First-principles data

tetragonal InTe [I4/mcm], -1.6% biaxial strain in the (100) plane by r2SCAN+SOC -> volume 32.7 Å³/atom; vs measured: unstrained InTe (Fm-3m): volume = 29.22 Å³/atom (diffraction)
HfTa2NbC3 [#160] by SevenNet-l3i5 (machine-learned potential) -> volume 12.8 Å³/atom
Ag2SiO3 [#19], under biaxial strain of +0.75% in the (001) plane by DFT (r2SCAN) -> volume 13.5 Å³/atom; vs measured: unstrained Ag2SiO3 (P212121): volume = 13.35 Å³/atom (diffraction)
InGaAlAs3 [#107] by PET-MAD-S 1.6 (machine-learned potential) -> volume 21.6 Å³/atom
face-centered cubic Ta by PET-OMat-S (machine-learned potential) -> volume 18.9 Å³/atom; vs measured: Ta (P-421m): volume = 18.41 Å³/atom (diffraction)
CS14 [#166], 0.5 GPa by HSE06+D3 -> volume 26.0 Å³/atom; vs measured: CS14 (R-3m) at ambient pressure: volume = 25.30 Å³/atom (diffraction)
ZrNi2Ge [#194] by SevenNet-0 (machine-learned potential) -> volume 14.6 Å³/atom
MgIn7La4Pt2Li2 [#1], under biaxial strain of -1.5% in the (001) plane by PET-OMAD-S (machine-learned potential) -> volume 22.9 Å³/atom
Bi2SbS2 [#12], under biaxial strain of +1.5% in the (001) plane by DFT (r2SCAN) -> volume 29.6 Å³/atom
Mn2FeGe [#123] by DFT-PBEsol -> volume 11.6 Å³/atom
Y6As2SbBi3 [#12] by PET-MAD-S 1.6 (machine-learned potential) -> volume 28.8 Å³/atom
Mg2Ge2As3P [#5] by DFT-PBEsol -> volume 24.0 Å³/atom
Pb3ZrTiSnO9 [Cm], -0.5% biaxial strain in the (010) plane by DFT (r2SCAN) -> volume 13.6 Å³/atom
C15H15N3O2 [#2], 2 GPa by rVV10 -> volume 8.2 Å³/atom; vs measured: C15H15N3O2 (P-1) at ambient pressure: volume = 9.46 Å³/atom (120 K, diffraction)
NiO [#166], +0.75% axial strain in the [1-100] direction by PBEsol+U -> volume 8.7 Å³/atom; vs measured: unstrained NiO (Fm-3m): volume = 9.12 Å³/atom (diffraction)
Cs4Ag2PAs [#38], under biaxial strain of +0.8% in the (100) plane by DFT-PBEsol -> volume 34.5 Å³/atom
Ba3GeAlSn2 [Imm2], -1.5% uniaxial strain along [100] by r2SCAN+D3(BJ) -> volume 34.1 Å³/atom
PuPd2Si2 [#139], under biaxial strain of +1.6% in the (110) plane by PET-OMat-S (machine-learned potential) -> volume 17.5 Å³/atom
IrYF6 [#148] by hybrid DFT (HSE06) -> volume 17.0 Å³/atom
TiSi2O6 [#5], +3.6% axial strain in the [010] direction by DFT (LDA) -> volume 14.2 Å³/atom
Pb4GaTaO8 [#65] by DFT (r2SCAN) -> volume 14.4 Å³/atom
MnCo2Zn [#225] by hybrid DFT (HSE06) (remark: doubtful) -> volume 13.6 Å³/atom
Cd5S2Se3 [#139] by DFT-PBEsol -> volume 21.4 Å³/atom
InAl4N2As3 [#160] by DFT-PBEsol -> volume 18.3 Å³/atom